Simulation summary

When F4FeTl2 (P4_122, tetragonal) is calculated with PBE+U, the formation energy per atom is -2.23 eV/atom. When AlGa3N6Y2 (Cm, monoclinic) is calculated with revTPSS, the CBM effective mass is 0.29 mₑ. We ran PET-OMat-S (machine-learned potential) on PtIr3GeSi3 (Pm) and found that its average volume per atom is 15.1 Å³/atom. When CoFe3Ni8 (Pmmm, orthorhombic) (-2.25% biaxial strain in the (100) plane) is calculated with LDA, the magnetic moment is 1.20 μB/atom. When CoFe4 (Fmmm, orthorhombic) (-2% uniaxial strain along [010]) is calculated with PBE, the magnetic moment is 2.27 μB/atom. We ran PET-OMAD-S (machine-learned potential) on AlGa2O6Sc (R3, rhombohedral) (+2.4% uniaxial strain along [0001], other dimensions held) and found that its strain energy is 5.449 meV/atom and its uniaxial normal stress (compression negative) is 7.207 GPa. When S5Se3Sn2Ti2 (Pm, monoclinic) (-2.4% uniaxial strain along [100]) is calculated with r2SCAN+D3(BJ), the longest Sn bond length in the first coordination shell is 2.652 angstrom and the mean ε_trans is 0.774 %. We ran PBEsol on LiNbO3 (C2/m, monoclinic) (-0.5% uniaxial strain along [010]) and found that its directional harmonic mean hole mass ⟨1/m_h*⟩⁻¹ is 1.430 mₑ, its strain energy is 0.138 meV/atom and its uniaxial normal stress (compression negative) is -0.797 GPa. When AsGa (P6_3/mmc, hexagonal) is calculated with PBEsol (remark: doubtful), the E − E_WZ is 264.9 meV/atom. We ran r2SCAN on GeHfO14Sc4Si2 (Cm, monoclinic) and found that its formation energy per atom is -3.36 eV/atom. When unstrained KF (Fm-3m) is measured, the volume is 19.11 Å³/atom (diffraction). When KF (Fm-3m) (+2% uniaxial strain along [001]) is calculated with PBE+D3(BJ), the average volume per atom is 19.4 Å³/atom. When Br6GePb (P312, trigonal) is calculated with SevenNet-l3i5+D3(BJ) (machine-learned potential), the C44 is 2.19 GPa and the Poisson's ratio (Hill) is 0.375. We ran LDA on C4Si3Ti (P-4m2, tetragonal) (remark: doubtful: it includes the strain energy of another functional's geometry) and found that its formation energy per atom is -0.16 eV/atom. We ran PBE+D3 on Sn3N4 (P31c) and found that its CBM effective mass is 0.10 mₑ. We ran LDA on Sr2FeO2Br2 (I4/mmm) and found that its average DOS within approximately ±0.2 eV of the Fermi level is 0.363 states/eV per atom, its electron spin polarization in an energy window around E_F is -79.56 % and its maximum atom-resolved spin moment is 3.177 μB. When CdMn3Te4 (P-3m1, trigonal) is calculated with PBE (remark: not the ground state), the unit cell dimension a is 4.231 angstrom, the lattice constant c is 12.64 angstrom, the D_calc is 6.673 g cm⁻³ and the mean nearest-neighbour (NN) spacing is 2.883 angstrom.